With DFT (LDA), we obtain for L10 FePt (space group P4/mmm) a magnetization M of 1.59 μ_B/atom. Experiment gives FePt (P4/mmm) a net moment of 1.7 μB/atom.
With DFT-PBEsol, we obtain for MnFe2Ni5 (space group C222) a magnetization M of 1.42 μ_B/atom.
With DFT (r2SCAN), we obtain for rhombohedral BiFeS$_{3}$ (space group R3m) (remark: doubtful) a magnetization M of 0.60 μ_B/atom.
Calculations on LuFe4Al8 (space group I4/mmm) with DFT-PBE yield a magnetization M of 0.40 μ_B/atom.
With DFT (LDA), we obtain for trigonal MnCuTe$_{2}$ (space group P$\bar{3}$m1) a magnetization M of 0.93 μ_B/atom.
With DFT-PBEsol, we obtain for tetragonal MnFePtNi (space group P4mm) (-2.4% (110) biaxial strain) a magnetization M of 1.82 μ_B/atom.
Calculations on cubic Mn$_{2}$Ta$_{2}$O$_{7}$ (space group Fd$\bar{3}$m) (FM ordering) with DFT (LDA) yield a magnetization M of 0.91 μ_B/atom.
Calculations on rhombohedral Y$_{12}$Cr$_{6}$In (space group R$\bar{3}$) with DFT-PBE yield a magnetization M of 0.00 μ_B/atom.
Calculations on tetragonal FePt$_{2}$Li (space group P4/mmm) (same cell size and shape as FePt$_{2}$Ni) with rSCAN yield a magnetization M of 0.95 μ_B/atom.
With DFT-PBEsol, we obtain for half-Heusler MnPdSb (space group F-43m) a magnetization M of 1.35 μ_B/atom. When MnPdSb (F-43m) is measured, the saturation moment per atom is 1.32 μB (C1b).
With DFT (r2SCAN), we obtain for orthorhombic CsK$_{2}$Mn$_{2}$O$_{4}$ (space group Fddd) a magnetization M of 1.00 μ_B/atom.
With PBE+U, we obtain for Cs2KMn3F9 (space group R3m) a magnetization M of 0.33 μ_B/atom.